compound  symmetry  functional  calculated electronic band gap [eV]  observed
sanmartinite (ZnWO4)  -  r2SCAN meta-GGA  3.29  -
Sc2S3-type Lu2Se3  -  HSE06 hybrid DFT  1.97  -
rock-salt ThN  -  r2SCAN meta-GGA  0.00  -
BaZn2  Imma  r2SCAN meta-GGA  0.00  -
AuBe  Pm-3m  GGA-PBE  0.00  AuBe (P213): band gap = 0 eV (a metal, no gap)
Cd2V2O7  Fd-3m  r2SCAN+rVV10  1.62  -
BaMg2P2  P-3m1  HSE06 hybrid DFT  1.79  -
NaNbF6  R-3  GW (G₀W₀@r2SCAN)  10.43  -